DFT results

Formula & Symmetry & Case & Theory & Remark & Result & experiment \\
\hline
mercury selenide HgSe$_2$ & Pa$\bar{3}$ & - & DFT (PBE) & - & crystal density 7.346 g/cm3; mean nearest-neighbor separation 2.555 angstrom; unit-cell parameter a 6.870 angstrom; mean radius of the first coordination shell around the selenium site 2.374 angstrom & - \\
W$_4$SSe$_7$ & P3m1 & -1% uniaxial strain along [11-20] & DFT-LDA & doubtful & m$_e$* 0.47 m0 & - \\
KCsClI & P4/mmm & at 2 GPa & GLLB-SC & doubtful & hole effective mass m$_h$* harmonically averaged over directions 0.937 m0 & - \\
YAgTe2 & P-421m & - & DFT (PBEsol) & - & unit-cell parameter a 6.923 angstrom; unit-cell edge length c 4.702 angstrom; crystal density 6.660 g/cm3; mean nearest-neighbor separation 2.887 angstrom; min. Y–1NN distance 2.966 angstrom; longest Y–neighbour distance in the first coordination sphere 3.142 angstrom & a = 7.149, c = 4.593 Å (low-temperature tetragonal, powder XRD), density 6.45 g/cm³ (tetragonal, AgGdTe2 type, X-ray) \\
MgZnO2 & P-4m2 & - & HSE06@PBE & - & computed electronic band gap 3.6 eV & Mg0.5Zn0.5O (alloy): band gap 4.5 eV (film, metastable solid solution) \\
3R-MoSSe & R3m & at 1 GPa & GW (G0W0@PBE) & - & computed electronic band gap 1.0 eV & MoSSe (Janus 1H monolayer, P3m1): optical gap 1.75 eV (monolayer, 77 K, photoluminescence) \\
orthorhombic FeB$_4$ & - & +3% biaxial strain in the (010) plane & DFT (PBEsol) & - & longest B–neighbour distance in the first coordination sphere 2.147 angstrom; out-of-plane strain ε$_⊥$ for the (010) orientation -1.015 % & - \\
LaLuTaNbO$_8$ & P2 & +1% biaxial strain in the (010) plane & MACE-MPA-0 (machine-learned potential) & - & strain energy 2.244 meV/atom; average in-plane stress (tensile positive) 2.704 GPa & - \\